Pb4CdSe3Te2 (R-3m)
functional: r2SCAN+rVV10
hole mass (harmonic mean over directions): 0.232 m_e

MgAgCl3 (P21/m)
functional: r2SCAN+D4
remark: doubtful: it includes the strain energy of another functional's geometry
energy relative to the R-3 structure: 16.04 meV/atom

CrV3P4 (Pm)
functional: vdW-DF-cx
density of states within about 0.2 eV of the Fermi level: 0.536 states/eV per atom

La2Cu2O5 (Pbam), biaxial ε_∥ = -0.8%, (100) plane
functional: DFT-PBEsol
volume: 12.0 Å³ per atom
experiment: unstrained La2Cu2O5 (Pbam): volume 12.52 Å³/atom (296 K, diffraction)

C6H4Br2O2S (Pc), biaxial ε_∥ = -1%, (001) plane
functional: PET-MAD-S 1.6+D3(BJ) (machine-learned potential)
energy relative to the unstrained cell: 0.172 meV/atom
mean in-plane stress, positive in tension: -0.207 GPa

ZrCo5 (F-43m)
functional: DFT-PBEsol
formation energy: -0.15 eV per atom

Ba6AlBiSb (P-6)
functional: DFT-PBEsol
volume: 41.2 Å³ per atom

KBaAs (F-43m), on the lattice of KBaSb
functional: DFT-r2SCAN
bulk modulus: 11 GPa